[HISS+SOC] monoclinic CaHfNa2Te4 [P2/m, monoclinic], -2.4% biaxial strain parallel to (001), zero out-of-plane strain: calculated bandgap = 0.70 eV
[r2SCAN meta-GGA] monoclinic AlBa2MgZn [Cm, monoclinic]: volume per atom = 32.4 Å3/atom
[DFT (PBEsol)] rhombohedral ordered BaS0.5Te0.5 [R3m, rhombohedral]: volume per atom = 36.6 Å3/atom
[r2SCAN meta-GGA] KLaO2 [P63/mmc]: volume per atom = 18.7 Å3/atom; vs expt.: KLaO2 (R-3m): volume = 18.49 Å³/atom (diffraction)
[HSE06 hybrid DFT] tetragonal ordered GaAs0.875Sb0.125 [P-4m2, tetragonal]: calculated lowest direct bandgap = 1.127 eV
[HSE06 hybrid DFT] HP-Bi2O3 [P31c] (remark: without LO-TO splitting): highest phonon wavenumber at q = 0 (without LO–TO splitting) = 583 1/cm
[HSE12] cubic Mg3Y [Pm-3m, cubic] (remark: without LO-TO splitting): highest phonon wavenumber at q = 0 (without LO–TO splitting) = 227 1/cm
[r2SCAN meta-GGA] cubic Rh4SSc4Te3 [P-43m, cubic]: hole conductivity effective mass (directional harmonic mean) = 0.183 m_0, maximum zone-centre phonon frequency ω_max of the modelled cell = 262.7 1/cm, ScRhTe–ScRhS mixing energy (F-43m endmembers as reference) = 34.35 meV per atom
[PET-OMat-S (machine-learned potential)] orthorhombic AlAs2Ga4Sb3 [Imm2, orthorhombic]: volume per atom = 27.4 Å3/atom
[r2SCAN meta-GGA] tetragonal AsMgTl [P4/nmm, tetragonal] (remark: doubtful: the gap is so narrow that the bands may be inverted): hole conductivity effective mass (directional harmonic mean) = 0.489 m_0
[rMS-RPBEl] tetragonal Ba2IrO4 [I4/mmm, tetragonal], under +1.2% shear between [100] and [001]: DOS near E_F (about ±0.2 eV) = 0.550 states/eV per atom, E_strained − E_unstrained = 0.265 meV per atom, shear stress component = 0.505 GPa
[DFT (PBEsol)] tetragonal Al5CoTi [P4/mmm, tetragonal]: bulk elastic modulus = 121 GPa
[DFT (PBEsol)] tetragonal AsB2Sb [P-4m2, tetragonal]: volume per atom = 15.7 Å3/atom
[r2SCAN+SOC] tetragonal CuMo4NbPt2 [P-4m2, tetragonal]: formation energy from the elements = -0.13 eV atom⁻¹
[WC] YRh3Al2 [P6/mmm], on the lattice of YCu3Al2: calculated bandgap = 0.00 eV
[r2SCAN meta-GGA] cubic AlCo3 [Fm-3m, cubic]: lowest q = 0 optical phonon frequency ν_opt (minus sign if imaginary) = 219.8 1/cm
[rVV10] orthorhombic S4Sc2Ti [Cmmm, orthorhombic], with the lattice vectors of Sc2HfS4: DOS near E_F (about ±0.2 eV) = 0.614 states/eV per atom, spin polarisation of the electronic states near the Fermi level = 44.26 %, largest local magnetic moment (spin contribution) = 0.674 μ_B
[PBEsol+D3(BJ)] KCaBr3 [Cmcm]: calculated lowest direct bandgap = 4.268 eV
[HSE06 hybrid DFT] tetragonal BaNiP2Rh [I-4m2, tetragonal]: volume per atom = 19.1 Å3/atom
[PBEsol+DMFT] cubic CoGeNb [F-43m, cubic]: highest long-lived on-site d-electron moment in the paramagnetic (PM) phase = 0.038 μ_B, max. instantaneous d moment = 1.717 μ_B
[HSE06 hybrid DFT] ScZnIn2 [P4/mmm]: calculated bandgap = 0.00 eV
[DFT (PBEsol)] triclinic AgAlBrCl3 [P1, triclinic]: calculated bandgap = 3.42 eV
[r2SCAN meta-GGA] rhombohedral In2Te [R-3m, rhombohedral], under 8 GPa: DOS near E_F (about ±0.2 eV) = 0.303 states/eV per atom
[r2SCAN meta-GGA] BSi2As [I-42d], -0.75% biaxial strain in the (001) plane: E_strained − E_unstrained = 1.376 meV per atom, direction-averaged in-plane stress σ_ip (positive for tension) = -1.816 GPa